Computed values

Task: estimate the TPSS result for a sheet of AuTlI$_{4}$ (space group P2$_{1}$/c, #14) (1L).
Answer: electron affinity (EA) 5.20 eV

Q: What does PBEsol give for the (010) surface plane of FeCoNi (space group Imm2, #44) (3.5 Å thin film)?
A: The calculated electronic band gap is 0.00 eV.

Q: What does PBE give for orthorhombic perovskite BaTiO$_{3}$?
A: The a-axis length is 3.977 Å, the unit-cell parameter b is 5.796 Å and the c-axis length is 5.848 Å.
Experimentally, it has a = 3.986, b = 5.674, c = 5.69 Å (diffraction, on the paper's own axes).

Task: estimate the vdW-DF-C09 result for Sc$_{3}$In$_{2}$N$_{5}$ (space group I4/mmm, #139).
Answer: calculated E$_{g}$^dir 0.510 eV

Task: estimate the PET-OMat-S (machine-learned potential) result for the (11$\bar{2}$0) surface plane of MnNiSeTe (space group P3m1, #156) (7.8 Å thin film).
Answer: surface energy σ 0.24 J/m^2

Task: estimate the MS2 result for the neutral Ga vacancy (site 1 of 8) in Ga$_{8}$Se$_{7}$S (space group P1, #1) (32 atoms/cell) (remark: doubtful: the moment doesn't fit the electron count, so bands are partly filled on this k-mesh).
Answer: cell spin magnetic moment 0.771 Bohr magnetons and highest spin moment of any atom 0.122 Bohr magnetons

Task: estimate the PBE+D3(BJ) result for a sheet of Sb2SSeTe (space group Pm) (1 layer) (remark: doubtful).
Answer: electron affinity (EA) 4.39 eV

Q: What does MACE-MPA-0 (machine-learned potential) give for Si$_{5}$GeN$_{8}$ (space group I$\bar{4}$, #82)?
A: The formation energy is -0.87 eV/atom.